Task: estimate the PBE result for CdMnSeTe (I-4m2, No. 119) (remark: not the ground state).
Answer: volumetric mass density 5.055 g/cc, average distance from each atom to its closest neighbor 2.655 Å, lattice parameter along the a axis 8.891 Å, c-axis length 12.43 Å and mean distance between the manganese site and the 4 closest atoms 2.654 Å

Task: estimate the r2SCAN result for La2TiCoO6 (Fm-3m, No. 225) (at 16 gigapascals).
Answer: D(E) averaged from about 0.2 eV below to about 0.2 eV above EF 0.205 states/eV per atom, spin polarisation near the Fermi level 99.98 % and largest on-site spin moment 0.947 μB
Experiment gives La2TiCoO6 (P21/c) at ambient pressure an ordered moment of 2.88 μB (for Co, 1.5 K, neutron powder diffraction).